Computed values

Q: What does optB88-vdW give for a two-dimensional crystal of Hf₂ZrS₄Te₂ (C2/m) (layer count 2)?
A: The electron affinity is 5.2 eV.

Q: What does PBE+rVV10L give for CrB-type SrSi (Cmcm) (remark: doubtful: it includes the strain energy of another functional's geometry)?
A: The energy of formation is -0.5 eV/atom.
Measurements on it find a formation enthalpy of -103.4 kJ/mol (powder, 298 K, Knudsen effusion mass spectrometry and weight loss).

Q: What does AM05 give for Se substituting for P in Zr2Ge2PCl (P4mm) (1 in 4) (remark: doubtful: it includes the strain energy of another functional's geometry)?
A: The substitution energy is -0.6 eV.

Q: What does PBE give for the (11-20) surface of FeNiTe2 (P-3m1) (7.8 Å film) (remark: doubtful: it includes the strain energy of another functional's geometry)?
A: The surface energy is 0.3 J/m2.

Task: estimate the PBE result for Ta₂WRu(110) surface (P4/mmm) (thickness t = 11.2 Å).
Answer: density of states within about 0.2 eV of the Fermi level 0.746 states/eV per atom

Task: estimate the PBEsol result for InGa₂Al₂P₅ (R3m) (remark: doubtful).
Answer: mean electron mass 0.36 m_e

Task: estimate the PBE result for hafnium germanate (HfGeO₄) (F222).
Answer: highest zone-centre vibration of the computed cell 826.8 cm⁻¹

Q: What does PBE+D3(BJ) give for a two-dimensional crystal of lithium tetrachlorogallate (LiGaCl₄) (C2/m) (layer count 2)?
A: The cleavage energy is 0.2 J/m2.

Q: What does PBEsol give for the (111) surface of FeCo3 (Pm-3m) (6.0 Å film)?
A: The density of states within about 0.2 eV of the Fermi level is 0.939 states/eV per atom, the spin polarisation near the Fermi level is -66.35 % and the largest spin moment on one atom is 2.636 μB.

Q: What does PBEsol give for MgCd₃S₂Se₂(010) surface (Cm) (thickness t = 6.3 Å)?
A: The calculated smallest direct gap is 1.901 eV.

Q: What does LDA give for Sn₂GeSeTe₂(11-20) surface (P3m1) (thickness t = 4.3 Å) (remark: doubtful: it includes the strain energy of another functional's geometry)?
A: The surface energy is 0.4 J/m2.

Q: What does SevenNet-l3i5 (machine-learned potential) give for elpasolite Rb₂NaCoF₆(110) surface (thickness t = 6.1 Å)?
A: The surface energy is 0.4 J/m2.

Task: estimate the LDA result for a two-dimensional crystal of Hf₂Sn₂Te₃SSe₄.
Answer: calculated band gap 0.0 eV

Task: estimate the r2SCAN+D4 result for a substitutional Si impurity at the Ga site (SiGa) (3-fold site) in Ga₃Al₃N₃As₂P (P31m) (1 out of 9).
Answer: density of states within about 0.4 eV of the Fermi level 0.106 states/eV per atom

Q: What does HSE06@PBE give for a sheet of HfSn2Se6 (C2/m) (2 layers)?
A: The calculated smallest direct gap is 1.482 eV.

Task: estimate the PBEsol result for CoNiGeSi(001) surface (P2₁/m) (thickness t = 11.7 Å).
Answer: mean distance to the nearest neighbour 2.280 Å, distance between the film's outermost nuclei 10.44 Å and shortest distance between two atoms 2.260 Å

Q: What does HSE06 give for a substitutional Nb impurity at the Mo site (NbMo) (next to 6 Se) in Mo₂SSe₃ (P3m1) (dopant: Nb, 12.5%) (remark: doubtful)?
A: The net spin moment of the cell is 0.500 μB and the largest spin moment on one atom is 0.127 μB.

Task: estimate the PBE result for the (001) surface of beta-TaNO (P21/c) (10.3 Å film).
Answer: calculated band gap 1.9 eV
Experimentally, bulk TaNO (P21/c) has a band gap of 2.5 eV (approximate value).

Q: What does RPBE give for Ge₄TeS₃ (Pm-3m)?
A: The bulk modulus is 53 GPa.

Task: estimate the PBEsol result for L12 Pd3Fe (Pm-3m).
Answer: density of states within about 0.4 eV of the Fermi level 0.994 states/eV per atom, spin polarisation near the Fermi level -43.85 % and largest spin moment on one atom 3.267 μB
In the lab, it shows an ordered moment of 3 μB (Cu3Au (L1_2) type, ordered, for Fe, extrapolated to 0 K, neutron diffraction and magnetization).

Task: estimate the PBE+D3(BJ) result for P substituting for Se in HfSn2S5Se (P3m1) (1 in 4).
Answer: lattice constant a 3.653 Å, lattice constant c 17.65 Å, mean distance from the doped site to its 3 nearest neighbours 2.616 Å and change in volume per atom -0.602 %

Q: What does EAM (force field) give for CoCuAl (F-43m)?
A: The volume is 15 Å³/atom.

Task: estimate the LDA result for a neutral Se vacancy (next to 3 Nb) in WNbS2Se2 (P3m1) (24-atom cell).
Answer: density of states within about 0.4 eV of the Fermi level 0.263 states/eV per atom

Q: What does GLLB-SC give for a two-dimensional crystal of SnSSe (C2/m) (1-layer) (remark: doubtful)?
A: The mean electron mass is 0.36 m_e.

Task: estimate the r²SCAN result for a neutral vacant Ta site (VTa) in TiTa₂Nb₂N₅ (I4/mmm) (supercell size: 50 atoms, reference: pure elements) (remark: doubtful: it includes the strain energy of another functional's geometry).
Answer: defect formation energy -1.0 eV

Q: What does r²SCAN give for InAl₂N₃(110) surface (Cmc2₁) (thickness t = 9.8 Å)?
A: The calculated smallest direct gap is 2.034 eV.

Q: What does PET-OMat-S (machine-learned potential) give for a neutral vacant Se site (VSe) (site 3 of 3) in Mg₆S₂Se₃Te (P3m1) (supercell size: 48 atoms, reference: pure elements)?
A: The defect formation energy is 4.1 eV.

Q: What does r²SCAN give for B4 zinc oxide(10-10) surface (thickness t = 8.5 Å)?
A: The ionization energy is 6.0 eV.
When the (10-10) surface of ZnO (P63mc) is measured, the ionisation energy is 8 eV ((10-10) face).

Task: estimate the r²SCAN result for Ag₂CuAl(010) surface (Cm) (thickness t = 7.4 Å).
Answer: surface energy 1.3 J/m2

Q: What does PBE+D3 give for a (110)-oriented surface of orthorhombic tridymite (silica) (C222₁) (thickness t = 4.4 Å)?
A: The calculated smallest direct gap is 5.536 eV.
Measurements on bulk SiO2 (P42/mnm) find an optical gap of 8.75 eV (single crystal, 290 K, optical absorption threshold).

Task: estimate the PW91 result for a neutral vacant Ga site (VGa) (next to 4 As) in In₂GaPAs₂ (P1) (supercell size: 24 atoms, reference: pure elements) (remark: doubtful: it includes the strain energy of another functional's geometry).
Answer: defect formation energy 3.1 eV

Task: estimate the r2SCAN+D3(BJ) result for a (110)-oriented surface of aluminum antimonide (AlSb) (F-43m) (thickness t = 8.8 Å).
Answer: ionization energy 5.1 eV
Experimentally, it has an ionisation energy of 5.22 eV (single crystal, (110) face, 2e+17 carriers per cm³, 300 K, p-type, photoemission threshold).